Simulation summary

Crystal	Space group	Method	Average volume per atom [Å3/atom]	measured
Ga5 Rh3 Y2	Ibam	r²SCAN	18	-
Bi2 Ca1 Cd1 Sr1	Cmc2₁	r2SCAN+rVV10	33	-
Rh2 Sc5	C2/c	r²SCAN	21	-
As3 Au1 Pd4 Sr2	P4̄m2	r²SCAN	20	-
Fe3 Ni6 Zn1	P2₁/m	r²SCAN	11	-
Tm2MoSbO8	Cmmm	r2SCAN+U	13	-
C14H13N3O8	P-1	r2SCAN+rVV10	9	-
Ag4 Al2 Mg1	I4/mmm	r²SCAN	18	-
As2 La1 Mn1	I4/mmm	r²SCAN	22	-
La1 N1 Ru1 Si1	P4/nmm	r²SCAN	17	-
Au4 Cu1 Ga2 Sr1	R3̄m	r²SCAN	20	-
Ti1 W1	Pmma	r²SCAN	16	-
Cu1 Ge1 Nb1 Si1	P4/nmm	r²SCAN	15	-
Au1 Fe3 Pd6	P2₁/m	r²SCAN	15	-
FrTiPo2	C2/c	r2SCAN+rVV10	44	-
Ag2 Ca3 Ge3	Cmcm	r²SCAN	22	-
Al3 Pd2 Sc1	P6/mmm	r²SCAN	17	-
Cl1 Hg3 O4 P1	P2₁3	r²SCAN	16	volume 15.83 Å³/atom (diffraction)
Rh1 Sn1 Ti1	P6̄2m	r²SCAN	17	-
Li1 Ni1 Pa1 S3	P2₁/m	r²SCAN	18	-
CaNi4As3	P4/mmm	r²SCAN	15	-
Au6 Mn2 Pd3	C2/m	r²SCAN	16	-
Er1 Na1 O12 P4	P2₁/c	r²SCAN	12	-
Ga2 Pd1 Pt2 Sr1	P3̄m1	r²SCAN	19	-
Cs2CaGeI6	P4/mmm	r2SCAN+rVV10	43	-
Ce1 F8 Na2 Y1	I4̄m2	r2SCAN+U	14	-
C₉H₁₀ClNO	P1̄	r2SCAN+rVV10	9	volume 10.22 Å³/atom (293 K, diffraction)
V5MoRu2	I4/mmm	r²SCAN	13	-
Cu15 Ni4 Pt1	P4/mmm	r²SCAN	11	-
Al4 Ca1 Pd2 Y1	Amm2	r²SCAN	19	-
12L-perovskite Ba₄CeIr₃O₁₂	-	r²SCAN	15	-
Br6 Ge1 Na2 Sn1	R3	r2SCAN+rVV10	32	-